First-principles data

Crystal & Symmetry & Case & Theory & Remark & Result & observed \\
\hline
LaFeO3 & P-3m1 & - & GGA-PBEsol & - & largest atomic spin magnetic moment 3.908 Bohr magnetons & LaFeO3 (orthorhombic perovskite, Pnma): ordered moment 4.6 μB (for Fe) \\
MnTe & I-4m2 & pressure: 3 GPa & GGA-PBEsol & - & largest atomic spin magnetic moment 3.915 Bohr magnetons & MnTe (NiAs type, P63/mmc) at ambient pressure: ordered moment 5 μB (for Mn) \\
rhombohedral FeF3 & R-3c & - & revPBE & not the ground state & largest atomic spin magnetic moment 4.204 Bohr magnetons & ordered moment 4.45 μB (rhombohedral, for Fe, neutron diffraction) \\
Bi2FeAlO6 & R-3 & (0001) in-plane biaxial strain of -1% & GGA-PBE & - & largest atomic spin magnetic moment 3.979 Bohr magnetons; E(ε) − E(0) 2.706 meV per atom; mean biaxial stress (tension positive) -3.349 GPa & - \\